Calculated properties

CaCu4Zn2 [I4/mmm] by DFT (PBEsol) (remark: without LO-TO splitting) → maximum zone-center phonon frequency (no LO-TO splitting) 268 cm^-1
In3Al3P5As [P3m1] by DFT (PBEsol) → stiffness matrix element C13 39.66 GPa, stiffness matrix element C33 148.9 GPa, stiffness matrix element C44 29.24 GPa, Poisson's ratio (Hill) 0.290, theoretical Vickers hardness (H<sub>v</sub>, empirical model) 5.410 GPa, polycrystalline longitudinal elastic wave velocity v<sub>l</sub> 5.569 km s⁻¹
In5P2As3 [I-4m2] by HSE06 hybrid DFT → calculated VBM–CBM gap 0.72 eV; vs measured: In5P2As3 (alloy, F-43m): band gap = 0.79 eV (film, 77 K, photoluminescence)
rhombohedral CdInPSe [R3m, No. 160] by r2SCAN meta-GGA → electron band mass 0.08 mₑ
MnPt4 [I4/m] by r2SCAN meta-GGA → D(E) averaged from about 0.4 eV below to about 0.4 eV above E<sub>F</sub> 0.876 states/eV per atom, spin polarization around the Fermi energy 0.40 %, highest Gamma-point phonon wavenumber of the calculated cell 201.5 cm^-1, largest atomic spin magnetic moment 4.192 Bohr magnetons
monoclinic TaAl<sub>2</sub>F<sub>8</sub> [C2/m, No. 12] by rVV10 (remark: doubtful: a missing or small moment may come from starting with too little spin, or none) → D(E) averaged from about 0.4 eV below to about 0.4 eV above E<sub>F</sub> 0.590 states/eV per atom
HfW2VC4 [I4/mmm] by PET-MAD-S 1.6 (machine-learned potential) (remark: without LO-TO splitting) → maximum zone-center phonon frequency (no LO-TO splitting) 700 cm^-1
rhombohedral MgTiSe<sub>3</sub> [R-3, No. 148] by r2SCAN meta-GGA → electron band mass 1.10 mₑ
monoclinic Ba<sub>2</sub>SeSI<sub>2</sub> [C2, No. 5] by r²SCANh → energy relative to the composition-weighted average of BaSI and BaSeI in their C2/m forms 8.838 meV atom⁻¹
cubic CaCl<sub>2</sub> [Fm-3m, No. 225] by DFT (PBEsol) → highest Gamma-point phonon wavenumber of the calculated cell 227.0 cm^-1
α-SnS, -1.5% (001) biaxial strain by DFT (PBEsol) → lowest Γ-point phonon frequency excluding acoustic modes (imaginary reported as negative) 41.34 cm^-1
cubic Ba<sub>2</sub>MgSeO<sub>6</sub> [Fm-3m, No. 225] by AM05 → mean atomic volume 12.5 A^3/atom
Au2SiBi2 [P21/m] by DFT (PBEsol) → bulk elastic modulus 65 GPa
monoclinic BiIn<sub>3</sub>Se<sub>6</sub> [Pm, No. 6] by DFT-LDA → formation energy from the elements -0.45 eV per atom
MgHgTe2 [Pmn21], at 2 GPa by r²SCAN+SOC → mean atomic volume 32.9 A^3/atom
tetragonal ZrTa<sub>2</sub>W<sub>3</sub> [P4/mmm, No. 123] by rev-vdW-DF2 → mean atomic volume 17.4 A^3/atom